Calculated properties

DFT (PBEsol) predicts that hexagonal Ge1 Mo1 Ti1 (space group P$\bar{6}$2m, No. 189) has a bulk modulus K of 187 GPa. DFT (r2SCAN) predicts that rock salt SnTe (space group Fm$\bar{3}$m, No. 225) has a bulk modulus K of 44 GPa. When it is measured, the bulk modulus is 43.3 GPa (cubic, single crystal, 250 K, from single-crystal elastic constants). MACE-MPA-0 (machine-learned potential) predicts that rhombohedral Cd1 S1 (space group R$\bar{3}$m, No. 166) (with the lattice vectors of MnS) has a bulk modulus K of 186 GPa. Experimentally, unstrained Cd1 S1 (P63mc) has a bulk modulus of 64.3 GPa. optB88-vdW predicts that cubic Pd (space group Fm$\bar{3}$m, No. 225) has a bulk modulus K of 171 GPa. When Pd (Fm-3m) is measured, the bulk modulus is 176 GPa (polycrystal). DFT-LDA predicts that fcc Co has a bulk modulus K of 262 GPa. In the lab, it shows a bulk modulus of 187 GPa (fcc). PET-MAD-S 1.6+D3(BJ) (machine-learned potential) predicts that tetragonal ordered Zn$_{0.5}$Hg$_{0.5}$S (space group P$\bar{4}$m2, No. 115) has a bulk modulus K of 67 GPa. PBE+D3(BJ) gives trigonal ordered AlSe$_{0.75}$S$_{0.25}$ (space group P3m1, No. 156) a bulk modulus K of 32 GPa. DFT (PBEsol) predicts that monoclinic N6 Sc5 Y1 (space group C2/m, No. 12) has a bulk modulus K of 202 GPa. SevenNet-l3i5 (machine-learned potential) gives tetragonal Al1 Cu1 Pt1 Ru2 (space group I4mm, No. 107) a bulk modulus K of 286 GPa. PET-OMAD-S (machine-learned potential) predicts that rhombohedral Mo1 Ru11 (space group R32, No. 155) has a bulk modulus K of 320 GPa. SevenNet-0 (machine-learned potential) gives tetragonal Cu1 Mn2 O3 (space group I4/mmm, No. 139) a bulk modulus K of 141 GPa. MACE-MPA-0+D3(BJ) (machine-learned potential) predicts that ZnPb3O4 (space group P4mm) has a bulk modulus K of 36 GPa. DFT (PBE) predicts that monoclinic Cu2 Ge1 O2 (space group C2/c, No. 15) has a bulk modulus K of 58 GPa. PET-MAD-S 1.6 (machine-learned potential) predicts that monoclinic N4 Nb3 Zr1 (space group C2/m, No. 12) has a bulk modulus K of 243 GPa. PET-OMat-S (machine-learned potential) gives PtPd2GaAl2 (space group Cmmm) a bulk modulus K of 151 GPa. DFT (r2SCAN) gives tetragonal C2 Ta1 V1 (space group P4/mmm, No. 123) a bulk modulus K of 323 GPa. DFT (PBEsol) predicts that orthorhombic Os1 Se1 Te1 (space group Pmn2$_{1}$, No. 31) has a bulk modulus K of 145 GPa. DFT (PBEsol) gives hexagonal As1 Ir1 Sc1 (space group P$\bar{6}$2m, No. 189) a bulk modulus K of 179 GPa. PET-OMat-S+D3(BJ) (machine-learned potential) gives trigonal ordered Na$_{0.5}$Li$_{2.5}$Bi (space group P3m1, No. 156) a bulk modulus K of 27 GPa. DFT (PBEsol) gives rhombohedral Li2 Nb1 O6 V1 (space group R$\bar{3}$, No. 148) a bulk modulus K of 150 GPa. optB88-vdW predicts that simple cubic Bi (space group Pm-3m) has a bulk modulus K of 43 GPa. When Bi (trigonal, R-3m) is measured, the bulk modulus is 32.5 GPa (single crystal, 300 K, Reuss value from single-crystal elastic constants). SevenNet-l3i5 (machine-learned potential) gives tetragonal Co4 Ge10 Ni1 (space group I4/mmm, No. 139) a bulk modulus K of 116 GPa. PET-OMAD-S (machine-learned potential) gives Cu2ZrBi2 (space group P-3m1) a bulk modulus K of 42 GPa. r2SCAN+rVV10 predicts that ilmenite-type MgGeO3 (space group R-3) has a bulk modulus K of 192 GPa. Measurements on it find a bulk modulus of 195 GPa (ilmenite). DFT (r2SCAN) gives trigonal In1 P6 Sc2 Y3 (space group P3m1, No. 156) a bulk modulus K of 93 GPa. SevenNet-0 (machine-learned potential) gives monoclinic Co1 Ge4 Ni7 Si4 (space group Pm, No. 6) a bulk modulus K of 152 GPa. PET-OMat-S (machine-learned potential) gives vacancy-ordered double perovskite Cs2SnBr6 (space group Fm-3m) a bulk modulus K of 8 GPa. As measured, it has a bulk modulus of 11 GPa (powder, synchrotron X-ray diffraction to 20 GPa). SevenNet-0 (machine-learned potential) predicts that tetragonal Mg3 Se1 Te2 (space group I$\bar{4}$m2, No. 119) has a bulk modulus K of 38 GPa. GFN1-xTB (tight binding) gives trigonal B1 In5 N6 (space group P31m, No. 157) a bulk modulus K of 99 GPa. MACE-MPA-0+D3(BJ) (machine-learned potential) predicts that CuPt-ordered In$_{0.5}$Ga$_{0.5}$Sb (space group R3m, No. 160) has a bulk modulus K of 48 GPa. PET-OMAD-S (machine-learned potential) gives Cd3Mg3SSe5 (space group P3m1) a bulk modulus K of 50 GPa. MACE-MPA-0 (machine-learned potential) gives rhombohedral Co2 I1 P1 (space group R$\bar{3}$m, No. 166) a bulk modulus K of 83 GPa.